First-principles data

Calculations on rhombohedral CaPd9Hg2 in R-3m, #166 with DFT-r2SCAN yield a computed band gap of 0.0 eV. Calculations on tetragonal Ag2PbMgSe4 in I-4, #82 with HSEsol yield a computed band gap of 0.5 eV. With r²SCANh, we obtain for monoclinic Ca8PtGe15O40 in Cm, #8 a computed band gap of 2.7 eV. With r²SCAN+rVV10, we obtain for hexagonal Zr6AuSn2 in P-62m, #189 a computed band gap of 0.0 eV. With DD-r²SCANH with spin-orbit coupling, we obtain for pre-perovskite PbTiO3 a computed band gap of 4.0 eV. With r²SCANh, we obtain for NiW4S8 in P63mc a computed band gap of 0.7 eV. With DFT-r2SCAN, we obtain for orthorhombic Na2ReN3 in Cmc21, #36 a computed band gap of 1.9 eV. Calculations on monoclinic Zn2Be4SeS5 in Cm, #8 with DFT-HSE06 yield a computed band gap of 3.8 eV. With DFT-r2SCAN, we obtain for cubic AuHg in Pm-3m, #221 a computed band gap of 0.0 eV. With DFT-r2SCAN, we obtain for monoclinic W2Pd in C2/m, #12 a computed band gap of 0.0 eV. Calculations on monoclinic Ca2CdO3 in C2/m, #12 with DFT-HSE06 yield a computed band gap of 4.0 eV. With evGW0, we obtain for orthorhombic ordered In0.25Al0.75P in Pmc21, #26 a computed band gap of 2.9 eV. Calculations on monoclinic Na2Lu4Si7CP2N16 in Cm, #8 with DFT-r2SCAN yield a computed band gap of 2.9 eV. With r²SCAN+rVV10, we obtain for monoclinic Na3BiO4 in P2/c, #13 a computed band gap of 1.7 eV. As measured, it has a band gap of 2.61 eV (monoclinic, powder). With DFT-r2SCAN, we obtain for cubic Sc3AuZn2N in Fd-3m, #227 a computed band gap of 0.0 eV. With G0W0 with spin-orbit coupling, we obtain for monoclinic BeAl27C20As in Cm, #8 a computed band gap of 1.6 eV.